Computed values

NiGa$_{2}$Nb$_{8}$Te$_{8}$ (#23) by r²SCAN+rVV10 => calculated VBM–CBM gap 0.0 eV
Li$_{2}$Pb$_{2}$S$_{3}$ (#12), (20-1) surface plane by DFT (r2SCAN) => E$_{vac}$ − E$_{VBM}$ 4.3 eV
CaBiO(PO4) (P21/c) by hybrid DFT (HSE06) => calculated VBM–CBM gap 4.3 eV
Fe$_{5}$Co$_{2}$Al$_{7}$ (#65) by DFT (r2SCAN) => bulk modulus B$_{0}$ 147 GPa
FeScW2O6F6 (R3) by r²SCAN+U+rVV10 => volume 13 A^3/atom
La$_{3}$Hf$_{2}$N$_{5}$ (#139) by DFT (r2SCAN) => shear modulus of elasticity 47 GPa, Young's modulus 127 GPa
LaAgSb$_{2}$O$_{5}$ (#2) by r²SCAN+rVV10 => mass density 6.62 g/cc, ΔE vs. competing phases 121 meV per atom, cohesive energy E$_{c}$ 4.95 eV/atom, N(E$_{F}$) 0.07 per eV per atom
copper(II) chloride (#14) by r²SCAN+U => mass density 3.70 g/cc; vs expt.: CuCl2 (monoclinic, C2/m): density = 3.4 g/cm³ (298 K)
iron (#229), NM calculation by DFT (r2SCAN) => volume 10 A^3/atom; vs expt.: Fe (Im-3m): volume = 11.76 Å³/atom (298 K, diffraction)
V$_{4}$MnFe$_{2}$ (#123) by DFT (r2SCAN) => total magnetic moment per atom 0.0 μ_B/atom
Na$_{2}$MnCr$_{2}$Se$_{6}$ (#12) by DFT (r2SCAN) => bulk modulus B$_{0}$ 41 GPa
Mg$_{6}$FeRu$_{3}$ (#155) by DFT (r2SCAN) => shear modulus of elasticity 48 GPa, Young's modulus 124 GPa
CuNiCoFeO$_{4}$ (#61) by r²SCAN+U => calculated VBM–CBM gap 1.3 eV
PtAgC (P-3m1) by DFT (r2SCAN) => formation energy 0.3 eV/atom
BiAlO$_{3}$ (#62) by optB86b-vdW => calculated VBM–CBM gap 2.5 eV
Nb4Mn3Be6 (R-3m) by DFT (r2SCAN) => volume 12 A^3/atom
SrP$_{2}$Se$_{6}$ (#4) by DFT (r2SCAN) => volume 28 A^3/atom
V5Mn2Zn3 (Pmma), no spin by DFT (r2SCAN) => volume 13 A^3/atom
MgRu$_{2}$Te$_{5}$ (#31) by r²SCAN+rVV10 => volume 24 A^3/atom
PtAu$_{2}$O$_{5}$ (#65) by DFT (r2SCAN) => formation energy -0.2 eV/atom
Co2InAlO6 (Fdd2) by r²SCAN+U => volume 10 A^3/atom
Ti2V5Al (P4/mmm) by DFT (r2SCAN) => shear modulus of elasticity 77 GPa, Young's modulus 194 GPa
Cu$_{2}$RuO$_{6}$ (#10) by DFT (r2SCAN) => mass density 5.07 g/cc, ΔE vs. competing phases 214 meV per atom, cohesive energy E$_{c}$ 4.01 eV/atom, N(E$_{F}$) 0.26 per eV per atom
K$_{3}$Au$_{3}$Bi$_{2}$ (#166) by r²SCAN+rVV10 => mass density 7.76 g/cc, ΔE vs. competing phases -19 meV per atom, cohesive energy E$_{c}$ 2.80 eV/atom